Simulation summary

r2SCAN+D3(BJ) gives HfPtS4 (P1) (at a pressure of 6 GPa) a calculated band gap of 0.63 eV.

HSE gives CrSCl (P3m1) (at a pressure of 6 GPa) a calculated band gap of 2.62 eV.

HSE gives tetragonal HfO2 a calculated band gap of 6.34 eV. When HfO2 (monoclinic, P21/c) is measured, the band gap is 6.0 eV (approximate).

TASK predicts that Zn2SnGeN4 (Pmn21) (under biaxial strain of +2.25% in the (010) plane) has a calculated band gap of 1.40 eV.

vdW-DF3-opt2 predicts that Ni3Se2 (Cmcm) has a calculated band gap of 0.00 eV.

HSE predicts that Zr3AlN (Cmcm) (uniaxially strained by +3% along [001]) has a calculated band gap of 0.00 eV.

DFT-LDA predicts that In5Ga3N8 (C2/m) has a calculated band gap of 0.00 eV.

r²SCAN predicts that V4Zn4Co (I4/mmm) has a calculated band gap of 0.00 eV.

SOGGA11 gives WNi7 (P-6m2) a calculated band gap of 0.00 eV.

DFT-LDA gives SrB2PtO6 (R-3) a calculated band gap of 2.28 eV.

HSE gives SnGeSe2 (Pmn21) a calculated band gap of 0.95 eV.

r²SCAN predicts that ZnWSe4 (P2/c) has a calculated band gap of 0.00 eV.

OFR2 predicts that Ti2IrCo (R-3m) has a calculated band gap of 0.00 eV.

r²SCAN gives TiMoSe2Te2 (P3m1) a calculated band gap of 0.00 eV.

GGA-PBEsol predicts that BaCu4Se3 (Cmcm) (under biaxial strain of +3% in the (100) plane) has a calculated band gap of 0.00 eV.

DFT-LDA gives Ag3Te6BrCl2 (P1) (at a pressure of 3 GPa) a calculated band gap of 0.00 eV.

WC predicts that SnSe2 (Pbcn) has a calculated band gap of 0.00 eV. Experimentally, SnSe2 (phase not stated) has a band gap of 1.0 eV (single crystal, indirect, forbidden transitions, optical absorption).

LAK predicts that PbCd3S4 (Pm) (under biaxial strain of +0.75% in the (001) plane) has a calculated band gap of 1.46 eV.

GW (G0W0 from r2SCAN) gives Ge3Si3N8 (C2) (at the lattice parameters of Sn3Si3N8) a calculated band gap of 2.87 eV.

optB86b-vdW predicts that MnRh2In (P4/mmm) has a calculated band gap of 0.00 eV.

HSE predicts that RbI (R3m) has a calculated band gap of 4.66 eV. Experimentally, RbI (rocksalt, Fm-3m) has a band gap of 6.1 eV.

HSE12 predicts that YPt2Sn2 (I4/mmm) has a calculated band gap of 0.00 eV.

DD-r2SCANH gives C2N2Se3 (Pnma) (at a pressure of 3 GPa) a calculated band gap of 3.35 eV.

PBEsol+DMFT predicts that Co4NiAg3 (R-3m) (at the lattice parameters of Co4NiCu3) has a calculated band gap of 0.00 eV.